Computed values

Al2SeSBr2 [#2], fixed Al2SeSCl2 cell; HSE06+D3; lowest optical phonon at the zone centre (negative if imaginary): 43.46 cm⁻¹
PtSr4 [#10]; DFT-r2SCAN; volume: 46.3 Å³/atom
Ti3Zn2NiInAl2 [Amm2]; DFT-r2SCAN; volume: 15.4 Å³/atom
VCoO3 [#148]; DFT (LDA); density of states within about 0.2 eV of the Fermi level: 0.951 states/eV per atom; spin polarisation near the Fermi level: -99.92 %; largest spin moment on one atom: 2.202 μB
ZrPd3Au2 [Cmmm], -1% biaxial strain in the (001) plane; DFT-PBEsol (remark: without LO-TO splitting); highest zone-center phonon frequency: 206 cm-1
orthorhombic tridymite (SiO2) [C2221], at 3 GPa; DFT-HSE06; lattice constant a: 4.740 Å; lattice constant b: 8.685 Å; lattice constant c: 7.958 Å; density: 2.436 g/cm³; mean distance to the nearest neighbour: 1.602 Å; shortest distance from O to its first shell of neighbours: 1.595 Å; vs observed: SiO2 (C2221): a = 5.034, b = 8.755, c = 8.212 Å (diffraction, on the paper's own axes); SiO2 (α-tridymite, C2221) at ambient pressure: density = 2.26 g/cm³
PbHf10Si [#12]; DFT-PBEsol; formation energy: -0.11 eV/atom
BeZn3S4 [P-4m2]; PET-OMAD-S (machine-learned potential); bulk modulus: 80 GPa
Cd4Hg2S3Se3 [#156]; SOGGA (remark: without LO-TO splitting); highest zone-center phonon frequency: 287 cm-1
BiRh2Mn2Sb [#115]; DFT-r2SCAN; volume: 19.7 Å³/atom
K2LiP [R3m]; optB88-vdW (remark: doubtful: it relaxed to a cell whose proportions differ from the given one's by over 8%); mean electron effective mass: 0.18 m_e
BiRbSe2 [#166]; DFT-r2SCAN; volume: 32.3 Å³/atom